First-principles data

r2SCAN predicts that Cs2Al2Si3O10 (space group #43) has a calculated band gap of 5.6 eV. an optimally tuned hybrid with spin-orbit coupling gives NaGe2N3 (space group #36) a calculated band gap of 4.5 eV. r2SCAN gives Na4Zn3Sb2O10 (space group #8) a calculated band gap of 2.6 eV. r2SCAN+rVV10 predicts that ThPd2Al3 (space group #191) has a calculated band gap of 0.0 eV. PBE predicts that ZrHgCd2 (space group Cmcm) has a calculated band gap of 0.0 eV. r2SCAN predicts that YZr4Si3 (space group Cmcm) has a calculated band gap of 0.0 eV. r2SCAN+rVV10 gives RbSnBr3 (rubidium tin tribromide) (space group #33) a calculated band gap of 1.4 eV. HSE06 gives BaGeTeO6 (space group #149) a calculated band gap of 5.1 eV. r2SCAN predicts that Zn4B6O13 (space group #217) has a calculated band gap of 4.1 eV. When it is measured, the band gap is 5.82 eV (powder, absorption spectroscopy). HSE06 predicts that HgIn2Se4 (mercury indium selenide) (space group #121) has a calculated band gap of 1.4 eV. When HgIn2Se4 (I-4) is measured, the band gap is 1.58 eV (experimental column of Table 2). r2SCAN gives Ta2Sb (space group #129) a calculated band gap of 0.0 eV. r2SCAN gives Ti3ZnC (space group #221) a calculated band gap of 0.0 eV. GW (G₀W₀@r2SCAN) predicts that Mg2AlO2(PO4) (space group #12) has a calculated band gap of 8.0 eV. r2SCAN+rVV10 gives Tl8Sm7InSe16 (space group #10) (no spin) (remark: 4f levels left out) a calculated band gap of 0.1 eV. r2SCAN predicts that Ac2PtGe (space group Amm2) has a calculated band gap of 0.0 eV. HSE06 predicts that double perovskite NaBa2IO6 has a calculated band gap of 4.5 eV.